formula & space group & system & theory & remark & result & experimental value \\
\hline
monoclinic AlIn₅N₆ & Cm & - & DFT (PBE) & without LO-TO splitting & maximum zone-center phonon frequency (no LO-TO splitting) 604 cm^-1 & - \\
cubic yttrium monoxide & F-43m & under biaxial strain of -2% in the (110) plane & DFT (PBEsol) & - & crystal density 5.033 g/cc; mean nearest-neighbour (NN) spacing 2.239 angstrom; shortest O–neighbor distance in the first coordination shell 2.239 angstrom; distance from O to its farthest first-shell neighbor 2.243 angstrom; (110) out-of-plane strain 1.812 % & - \\
Pb2ZrTiO6 & P4mm & - & GLLB-SC & - & mh* (harmonic average over directions) 0.635 m₀ & - \\
zinc-blende SiGe & - & - & PET-OMAD-S (machine-learned potential) & without LO-TO splitting & maximum zone-center phonon frequency (no LO-TO splitting) 403 cm^-1 & Si0.5Ge0.5 (diamond-type random alloy, Fd-3m): highest zone-centre phonon = 490 cm⁻¹ (film, 300 K, Raman scattering) \\
Mo₃S₄Se₂ & - & two-dimensional (2D) nanosheet, under an in-plane biaxial strain of +0.5% & GFN1-xTB (tight binding) & - & lowest optical phonon frequency at Γ (imaginary shown as negative) 86.77 cm^-1 & - \\
bcc indium & - & initial space group I4/mmm & PET-MAD-S 1.6 (machine-learned potential) & - & atomic volume 26.4 Å³/atom & In (I4/mmm): volume = 26.02 Å³/atom (diffraction) \\
LiCuO2 & C2/m & - & optB88-vdW & - & atomic volume 9.6 Å³/atom & - \\
tetragonal SnSi₄C₅ & I-4m2 & under biaxial strain of +1.5% in the (100) plane & DFT (PBEsol) & - & CBM effective mass 0.30 m₀ & - \\
orthorhombic Mo₃VS₈ & Imm2 & - & r²SCAN+rVV10 & - & electronic DOS in a window of about ±0.4 eV centered on the Fermi energy 0.230 states/eV per atom & - \\
triclinic Li₃Fe₄ZnO₈ & P-1 & - & DFT (r2SCAN) & - & maximum local spin moment 4.060 μB & - \\
wurtzite beryllium selenide & - & - & hybrid DFT (HSE06) & - & computed minimum vertical band gap 5.056 eV & BeSe (zincblende, F-43m): smallest direct gap = 5.5 eV (direct gap at zone centre) \\
TiBr2 & - & sheet, on the lattice of ZrBr2 & DFT-LDA & doubtful: the gap is so narrow that the bands may be inverted & mh* (harmonic average over directions) 1.664 m₀ & - \\